crystal	space group	experiment	theory	result
ordered Cs0.75Na0.25Au	#123	-	r²SCAN	density 7.35 g/cm³; energy above competing phases 56 meV/atom; cohesive energy 2.40 eV/atom; states at Fermi level 0.02 per eV per atom
Ca2MgSe3	#139	-	HSEsol	theoretical least direct gap 3.04 eV; density 3.98 g/cm³; energy above competing phases 41 meV/atom
Fe5Co3	#166	-	r²SCAN	net moment 2.4 μB/atom
Zn2InGaO5	#194	-	r²SCAN	net moment 0.0 μB/atom
Ba7Ga2Bi6	#146	-	r²SCAN	density 6.58 g/cm³; energy above competing phases 13 meV/atom; cohesive energy 3.26 eV/atom
Rb3NaAu4	I-4m2	-	r2SCAN with spin-orbit coupling	spin splitting at the valence edge in r2SCAN 4 meV; spin splitting at the conduction edge in r2SCAN 0.000 meV; Rashba coefficient of the conduction edge in r2SCAN 0.00 eV Å; valley splitting of the valence edge in r2SCAN 4 meV
SnO	#14	SnO (P4/nmm): volume = 17.48 Å³/atom (diffraction)	rev-vdW-DF2	volume 20 Å³/atom
CuCo3O6	#155	-	r2SCAN+U	volume 9 Å³/atom
CoCrO3	R3c	-	r2SCAN+U	volume 9 Å³/atom
Mn3VPN5	P21	-	r²SCAN	volume 11 Å³/atom
YAc2O4(N3)	#65	-	r2SCANh	energy of formation -2.4 eV/atom
LaLuIr4P4	P4mm	-	r²SCAN	shear modulus 75 GPa; Young's modulus 200 GPa